Calculations on ZrSn$_{4}$S$_{7}$Se$_{3}$ (P3m1, trigonal) with r²SCAN0 yield a calculated VBM–CBM gap of 2.22 eV.
With PBEsol+SOC, we obtain for HgZnSeTe (P$\bar{4}$m2, tetragonal) a calculated VBM–CBM gap of 0.00 eV.
Calculations on W2CoPtSi2 (R-3m) with hybrid DFT (HSE06) yield a calculated VBM–CBM gap of 0.00 eV.
With WC, we obtain for Lu$_{4}$Co$_{2}$NiZn (R$\bar{3}$m, rhombohedral) a calculated VBM–CBM gap of 0.00 eV.
Calculations on TiWS$_{2}$Se$_{2}$ (P$\bar{3}$m1, trigonal) ((0001) biaxial strain, ε = +0.5%) with rVV10 yield a calculated VBM–CBM gap of 0.00 eV.
With HSE03, we obtain for Mn$_{4}$Co$_{5}$ (I4/mmm, tetragonal) a calculated VBM–CBM gap of 0.00 eV.
When N2 (Pa-3) is measured, the optical gap is 8.5 eV (film, 6 K, VUV absorption). Calculations on gamma-N with PBEsol+D3 yield a calculated VBM–CBM gap of 6.58 eV.
Calculations on SrYF$_{5}$ (P4/mmm, tetragonal) with hybrid DFT (HSE06) yield a calculated VBM–CBM gap of 8.66 eV.
Measurements on NaCuZrSe3 (Pnma) find a band gap of 1.0 eV (powder, diffuse reflectance). With hybrid DFT (HSE06), we obtain for NaCuZrSe$_{3}$ (Cmcm, orthorhombic) a calculated VBM–CBM gap of 0.97 eV.
Calculations on Ag$_{2}$CuIn$_{2}$ (I4/mmm, tetragonal) with DFT (PBEsol) yield a calculated VBM–CBM gap of 0.00 eV.
With PBEsol+D3, we obtain for C$_{14}$H$_{12}$Br$_{4}$ (P$\bar{1}$, triclinic) (pressure: 1.5 GPa) a calculated VBM–CBM gap of 2.26 eV.
With HSEsol, we obtain for CoFe$_{8}$Ni$_{3}$ (P2/m, monoclinic) (constrained to the CoFe$_{8}$Pt$_{3}$ lattice) a calculated VBM–CBM gap of 0.00 eV.